First-principles data

## AgCl [R3m], (11-20) surface, 10.4 Å film
HSE12 results
computed VBM–CBM gap: 3.2 eV
experiment: bulk AgCl (Fm-3m): band gap = 3.0 eV

## PdAuIn$_{2}$ [P4/mmm, tetragonal]
r²SCAN results
computed VBM–CBM gap: 0.0 eV

## Ca$_{2}$PtAl$_{3}$ [R-3m, rhombohedral], Ca$_\text{Al}^{0}$, simulation box of 24 atoms
HSE06 results
density of states within about 0.4 eV of the Fermi energy: 0.365 states/eV per atom

## Ga$_{3}$AlAs$_{2}$Sb$_{2}$ [Pm, monoclinic], In$_\text{Ga}$ (site 3 of 3), sublattice concentration 1/12
HSE06 results
remark: doubtful: it includes the strain energy of another functional's geometry
ΔE$_{sub}$: 0.4 eV

## Cu2ZnCdGa2S6 [P1]
HSE06 results
volumetric mass density: 4.373 g/cc
mean nearest-neighbor separation: 2.305 Å
a: 6.664 Å
b-axis lattice constant: 6.664 Å
c lattice constant: 6.686 Å
mean Cd–neighbor distance (4 nearest neighbors): 2.527 Å

## MnPtCuAl(110) [F-43m, cubic], film 6.4 angstroms in thickness
HSE06 results
net magnetization: 1.1 μB/atom

## Pt$_{3}$Ag [P-6m2, hexagonal], Mg$_\text{Ag}$, sublattice concentration 1/9
HSE06 results
ΔE$_{sub}$: -1.9 eV

## Pb$_{3}$Sn$_{2}$S$_{3}$Se$_{2}$ [Cm, monoclinic], I$_\text{Se}$ (next to 6 Pb), sublattice concentration 1/6
LDA results
computed ε(lowest unoccupied) − ε(highest occupied): 0.000 eV

## Ca$_{4}$Ir [Pm-3m, cubic], V$_\text{Ca}^{0}$ (12-fold site), simulation box of 40 atoms
mBEEF results
density of states within about 0.4 eV of the Fermi energy: 0.608 states/eV per atom

## MgZn5SSe5 [Cm], neutral Se vacancy (site 5 of 5), 36-atom cell, from the pure elements
HSE06 results
formation energy E$_{f}$: 4.0 eV

## BaInVF$_{6}$ [P3m1, trigonal], Vac$_\text{F}^{0}$ (site 1 of 2), simulation box of 27 atoms
r²SCAN results
total spin magnetic moment of the cell: 7 μB
highest spin magnetic moment among all atomic sites: 2.108 μB

## MoIr2Co [Amm2], Fe substituting for Ir (site 2 of 3), 1 in 16
GGA-PBEsol results
density of states within about 0.4 eV of the Fermi energy: 0.754 states/eV per atom
spin polarisation near the Fermi level: 2.69 %
total spin magnetic moment of the cell: 3.771 μB
highest spin magnetic moment among all atomic sites: 0.724 μB

## perovskite calcium hafnium sulfide(100), film 3.5 angstroms in thickness
PET-MAD-S 1.6+D3(BJ) (machine-learned potential) results
γ$_{surf}$: 1.2 J m-2

## Ni$_{4}$Si(110) [I4/m, tetragonal], film 3.8 angstroms in thickness
r²SCAN+rVV10 results
work function Φ: 4.8 eV

## TaW$_{2}$MoS$_{8}$ [Cm, monoclinic], Mo$_\text{W}^{0}$ (site 2 of 2), 24-atom cell, μ$_{i}$ = μ$_{i}$(pure element)
vdW-DF results
remark: doubtful: it includes the strain energy of another functional's geometry
formation energy E$_{f}$: -0.2 eV

## SrPd5Bi2 [Immm]
GGA-PBEsol results
lowest optical phonon frequency at Γ (imaginary shown as negative): -37.38 cm^-1